First-principles data

According to LDA, CsRbPdC2 (space group P3m1) has a volume of 26 Å³/atom.
According to r2SCAN, Na2AgPd3Al4 (space group P-4m2) has a volume of 19 Å³/atom.
At the SevenNet-l3i5+D3(BJ) (machine-learned potential) level, RbGdSeS (space group P2/m) shows a volume of 29 Å³/atom.
According to PET-OMAD-S (machine-learned potential), Zn8S5Se2Te (space group P3m1) (-0.75% biaxial strain in the (0001) plane) has a volume of 21 Å³/atom.
At the r2SCAN level, Ta2Ir (space group I4/mmm) (-2% uniaxial strain along [001]) shows a volume of 17 Å³/atom.
According to r2SCAN, Sn3Be2Se3Te2 (space group R3m) (at 4 GPa) has a volume of 23 Å³/atom.
At the r2SCAN level, ScTaPt4Ga2 (space group P-6m2) (at 9 GPa) shows a volume of 16 Å³/atom.
At the PET-MAD-S 1.6+D3(BJ) (machine-learned potential) level, C8H12 (space group C2/c) (at 4 GPa) shows a volume of 6 Å³/atom. In the lab, C8H12 (C2/c) at ambient pressure shows a volume of 8.51 Å³/atom (103 K, diffraction).
According to HSE06, ordered Sc0.25Al0.75N (space group R3m) (-1.5% biaxial strain in the (11-20) plane) has a volume of 11 Å³/atom.
According to MACE-MPA-0 (machine-learned potential), Sc2VAsO8 (space group I-4) (+1% uniaxial strain along [001]) has a volume of 11 Å³/atom.
At the vdW-DF-cx level, MgCN2 (magnesium cyanamide) (space group R-3m) (-2% uniaxial strain along [0001]) shows a volume of 11 Å³/atom.
According to TM, InN (indium(III) nitride) (space group P42/mnm) (-1% biaxial strain in the (001) plane) has a volume of 16 Å³/atom. When unstrained InN (P63mc) is measured, the volume is 15.39 Å³/atom (diffraction).
At the PBEsol level, CuAgSb2Se4 (space group Pmn21) shows a volume of 24 Å³/atom.
At the PET-OMat-S (machine-learned potential) level, W2Cu5Pt7Pd2 (space group I-42m) shows a volume of 15 Å³/atom.
At the MS0 level, YCrRh6 (space group P4/mmm) shows a volume of 15 Å³/atom.
According to MEAM (force field), Fe2CoMn3 (space group P2/m) (-1.5% biaxial strain in the (010) plane) has a volume of 12 Å³/atom.
At the SCAN+rVV10 level, C8H7Cl4N2O2 (space group P21/m) (at 4.5 GPa) shows a volume of 10 Å³/atom. Measurements on C8H7Cl4N2O2 (P21/m) at ambient pressure find a volume of 11.99 Å³/atom (100 K, diffraction).
At the PET-OMat-S (machine-learned potential) level, Si3GeSn2 (space group P3m1) (-2% biaxial strain in the (0001) plane) shows a volume of 25 Å³/atom.
According to r2SCAN, Mg3TaO4 (space group Cmmm) has a volume of 10 Å³/atom.
At the PET-OMat-S (machine-learned potential) level, ScInB2O6 (space group R-3) shows a volume of 11 Å³/atom.
According to HSE06, HfTi2Zn2Al2 (space group C2/m) (+2.25% biaxial strain in the (001) plane) has a volume of 17 Å³/atom.
According to AM05, Hf2TaTiCr8 (space group P-4m2) has a volume of 14 Å³/atom.
At the PBEsol level, FeSi2 (space group Cmce) shows a volume of 12 Å³/atom. Measurements on it find a volume of 12.54 Å³/atom (diffraction).
According to r2SCAN, Sr2CaPBi (space group P4/mmm) (at 3 GPa) has a volume of 33 Å³/atom.
According to r2SCAN, hexagonal C40 titanium disilicide has a volume of 14 Å³/atom. As measured, TiSi2 (Fddd) has a volume of 14.14 Å³/atom (diffraction).
According to LDA, SnTe2 (tin ditelluride) (space group P63mc) (-1% biaxial strain in the (0001) plane) (remark: doubtful: it relaxed to a cell whose proportions differ from the given one's by over 8%) has a volume of 29 Å³/atom.
At the PBEsol level, CeNi (space group Cmcm) (+1% uniaxial strain along [010]) shows a volume of 19 Å³/atom.
At the PBEsol level, SrCaPt4Sb4 (space group P4mm) (+3% biaxial strain in the (001) plane) shows a volume of 23 Å³/atom.
At the r2SCAN level, LaScP2 (space group R-3m) shows a volume of 23 Å³/atom.
According to PBEsol, Pt2Sn3 (space group P21/m) (+3% biaxial strain in the (010) plane) has a volume of 23 Å³/atom. In the lab, unstrained Pt2Sn3 (P63/mmc) shows a volume of 21.08 Å³/atom (diffraction).
According to MEAM (force field), L12 FePt3 (+0.8% uniaxial strain along [111]) (remark: not the ground state) has a volume of 14 Å³/atom. Experimentally, unstrained FePt3 (Pm-3m) has a volume of 14.42 Å³/atom (diffraction).
According to PBEsol, Co5Al3 (space group Cmmm) has a volume of 11 Å³/atom.